Simulation summary

In the lab, NbIr3 (Pm-3m) shows a volume of 14.75 Å³/atom (diffraction). At the SevenNet-0 (machine-learned potential) level, NbIr3 (space group R-3m) shows a volume of 15.2 Å³ per atom.
At the AM05 level, the (110) surface plane of ordered Hf0.2Ti0.8N (space group I4/mmm, No. 139) (4.3 Å film) (remark: doubtful: it includes the strain energy of another functional's geometry) shows a surface energy of 1.64 J/m².
At the DFT-LDA level, the (10-10) surface plane of Ga2Ni3Mn (space group P-3m1, No. 164) (7.0 Å film) shows a net moment of 0.70 μB per atom.
According to r²SCAN0, S substituting for O in ScOF (space group Pnma) (1 in 16) has a theoretical widest gap near the Fermi level of 6.694 eV and a theoretical gap between filled and empty levels of 6.694 eV.
According to r²SCAN+SOC, the neutral Ir vacancy (V_Ir) in CuIr2Sc4Mg (space group R-3m, No. 166) (32-atom cell) has a density of states within about 0.4 eV of the Fermi level of 0.628 states/eV per atom.
According to v2-sregTM, the neutral vanadium vacancy (Vac_V) (site 2 of 2) in RuV5Si2 (space group P-4m2, No. 115) (32-atom cell) has a density of states within about 0.4 eV of the Fermi level of 0.702 states/eV per atom.
At the DFT (PBEsol) level, Al4CuAg2 (space group R3m, No. 160) shows a density of states within about 0.4 eV of the Fermi level of 0.340 states/eV per atom.
According to DFT (PBEsol), Ge on the Ta site (Ge_Ta) in CoTa2 (space group I4/mcm, No. 140) (1 in 16) has a substitution energy of 0.37 eV.